When YAu$_6$Sn [No. 12] is calculated with DFT (r2SCAN), the atomic volume is 19 Å3/atom. When CoIr$_3$ [No. 59] is calculated with DFT (r2SCAN), the atomic volume is 14 Å3/atom. We ran r²SCAN+rVV10 on Cs3Re2OCl10 [I4/mmm] and found that its atomic volume is 29 Å3/atom. When it is measured, the volume is 29.91 Å³/atom (diffraction). When Na$_3$In$_2$CrO$_6$ [No. 12] is calculated with r²SCAN+U, the atomic volume is 12 Å3/atom.